Be2 Se3 Zn1 [Cc], temperature: 300, mass of: Be, mass: 40.0 by Boltzmann equation in r2SCAN, with Be's mass set to 40 -> four-phonon scattering fraction for heat-carrying modes at 300 K from the Boltzmann transport equation with r2SCAN and an altered atomic mass for one element 7.0 %, κ-weighted median phonon MFP at 300 K with mass substitution on one element (Boltzmann transport, r2SCAN meta-GGA) 126.8 nm, a-axis lattice thermal conductivity κ_lat at 300 K with mass substitution on one element (r2SCAN, phonon BTE) 16.88 W/m-K, phonon thermal conductivity along the b axis at T = 300 K from r²SCAN Boltzmann transport calculations with the mass of one atomic species modified 15.18 W/m-K, κ_L along c at 300 K (r2SCAN BTE, mass of one atomic species changed) 16.57 W/m-K
Y2InGa2 [P4/mbm] by DFT (r2SCAN) -> computed E_gap 0.0 eV
C5 Rh3 Sr4 [C2/m] by r2SCAN, from the Fermi surface -> mean intraband plasma frequency 2.01 eV
Zr6MnZn5 [Immm], (001) surface, no spin by DFT (r2SCAN) -> E_surf 1.8 J m-2
Mg1 Te2 Zn1 [P-4m2], pair: Mg Zn by a learned potential -> minimum ΔE_swap for one atom pair (MLIP energies and geometries, no DFT relaxation) -0.06 eV, energy above the parent crystal of the most favorable other chemical ordering, from a machine-learning interatomic potential in cells optimized by it and not by DFT (smallest cells, or any if clearly below the parent) -11 meV/atom
Heusler Co2FeIn by DFT (r2SCAN) -> V/N 13 Å^3/atom; vs measured: volume 11.67 Å³/atom (diffraction)
Cs4V2O7 [C2/m] by r2SCAN+U -> formation enthalpy -2.4 eV per atom
Eu1 I4 Sn1 [P2/m] by DFT (r2SCAN) -> formation enthalpy -1.2 eV per atom